Simulation summary

Task: estimate the r2SCAN result for La2Au3Zn4In (space group P-4m2) (remark: metallic, and in good metals electrons carry most of the heat).
Answer: bulk over shear modulus 4.42, longitudinal sound speed 3.44 km/s, transverse sound speed 1.43 km/s, mean sound speed 1.62 km/s, Debye temperature 175 K and minimum lattice thermal conductivity 0.46 W/(m K)

Q: What does r2SCAN give for M'-YTaO4 (space group P2/c)?
A: The bulk over shear modulus is 2.05, the longitudinal sound speed is 5.86 km/s, the transverse sound speed is 3.18 km/s, the mean sound speed is 3.55 km/s, the Debye temperature is 459 K and the minimum lattice thermal conductivity is 1.3 W/(m K).
As measured, YTaO4 (C2/c) has a mean speed of sound of 2.948 km/s (polycrystal, ultrasonic pulse echo).

Task: estimate the r2SCAN result for Bi2Pd(SeO3)4 (space group P21/c).
Answer: bulk over shear modulus 1.93, longitudinal sound speed 3.51 km/s, transverse sound speed 1.94 km/s, mean sound speed 2.17 km/s, Debye temperature 257 K and minimum lattice thermal conductivity 0.65 W/(m K)

Task: estimate the r²SCAN+rVV10 result for SrAg2SnSe2S2 (space group C2).
Answer: bulk over shear modulus 2.90, longitudinal sound speed 3.40 km/s, transverse sound speed 1.65 km/s, mean sound speed 1.85 km/s, Debye temperature 189 K and minimum lattice thermal conductivity 0.44 W/(m K)

Q: What does r²SCAN+rVV10 give for MgGaAlTe4 (space group I-4)?
A: The bulk over shear modulus is 1.85, the longitudinal sound speed is 3.44 km/s, the transverse sound speed is 1.93 km/s, the mean sound speed is 2.14 km/s, the Debye temperature is 201 K and the minimum lattice thermal conductivity is 0.40 W/(m K).

Task: estimate the r2SCAN result for LuMn6Sn6 (space group P6/mmm) (remark: metallic, and in good metals electrons carry most of the heat).
Answer: bulk over shear modulus 1.31, longitudinal sound speed 4.02 km/s, transverse sound speed 2.47 km/s, mean sound speed 2.72 km/s, Debye temperature 304 K and minimum lattice thermal conductivity 0.70 W/(m K)

Q: What does r2SCAN give for SrTm2S4 (space group Pnma)?
A: The bulk over shear modulus is 1.82, the longitudinal sound speed is 4.66 km/s, the transverse sound speed is 2.62 km/s, the mean sound speed is 2.92 km/s, the Debye temperature is 302 K and the minimum lattice thermal conductivity is 0.67 W/(m K).

Q: What does r2SCAN give for Sc4CuAgAu2 (space group R-3m) (remark: metallic, and in good metals electrons carry most of the heat)?
A: The bulk over shear modulus is 2.55, the longitudinal sound speed is 4.42 km/s, the transverse sound speed is 2.24 km/s, the mean sound speed is 2.51 km/s, the Debye temperature is 281 K and the minimum lattice thermal conductivity is 0.70 W/(m K).